Simulation summary

LDA run on GeCr2SiTe6 in #146, free-standing 2D crystal, 1-layer finished: largest single-site spin moment (m_max) = 2.734 Bohr magnetons
PBEsol run on rhombohedral bismuth ferrite finished: largest single-site spin moment (m_max) = 3.678 Bohr magnetons; vs experimental value: ordered moment 4.11 μB (rhombohedrally distorted perovskite, single crystal, for Fe)
r2SCAN run on WMoSTe3 in P3m1, Cl substituting for S, under +2.4% of biaxial strain in the (0001) plane (on the ordered crystal's own axes), 1 in 4 finished: largest single-site spin moment (m_max) = 0.549 Bohr magnetons
r²SCAN+rVV10 run on MnS (manganese sulfide) in #119 finished: largest single-site spin moment (m_max) = 4.124 Bohr magnetons; vs experimental value: MnS (α, Fm-3m): ordered moment 5 μB (for Mn, 4.2 K)
RPBE run on SbNi2AlO6 in #146 finished: largest single-site spin moment (m_max) = 1.528 Bohr magnetons
revPBE run on α-strontium, point defect La_Sr, dopant: La, 12.5% finished: largest single-site spin moment (m_max) = 0.508 Bohr magnetons
PBEsol run on CoCO3 (cobalt carbonate) in #167 (remark: not the ground state) finished: largest single-site spin moment (m_max) = 2.584 Bohr magnetons
PBEsol run on LiLa4AuO8 in #65, point defect Ba_La (site 2 of 2), 1-in-8 replacement finished: largest single-site spin moment (m_max) = 0.063 Bohr magnetons
PBEsol run on MnZnS2 in P3m1, (11-20) surface, 3.8 Å film (remark: not the ground state) finished: largest single-site spin moment (m_max) = 4.146 Bohr magnetons
r2SCAN run on HfZr3O8 in #121, point defect Ta_Zr (site 1 of 2), 1-in-12 replacement (remark: doubtful: differences from other cells or methods may come from unequal k-meshes, smearings or other settings) finished: largest single-site spin moment (m_max) = 0.374 Bohr magnetons
PBEsol run on Ti2NbVO8 in P1 (remark: doubtful: the moment doesn't fit the electron count, so bands are partly filled on this k-mesh) finished: largest single-site spin moment (m_max) = 1.378 Bohr magnetons
r²SCAN+rVV10 run on gamma-HMnO2 finished: largest single-site spin moment (m_max) = 3.204 Bohr magnetons